Calculated properties

Be2Zn3Se2Te3 (space group R3m); PET-OMAD-S (machine-learned potential); volume: 23 Å³/atom
MoMn₆Co (space group P6̄m2, no. 187); MACE-MPA-0 (machine-learned potential); volume: 12 Å³/atom
ordered W₀.₅Mo₀.₅SeTe (space group P3m1, no. 156), under uniaxial strain of -2.4% in the [11̄00] direction; optB88-vdW; volume: 24 Å³/atom
SRO (space group I4/mcm, no. 140), under uniaxial strain of +2.4% in the [110] direction; LDA; volume: 12 Å³/atom; vs observed: unstrained SrRuO3 (Pnma): volume = 12.08 Å³/atom (diffraction)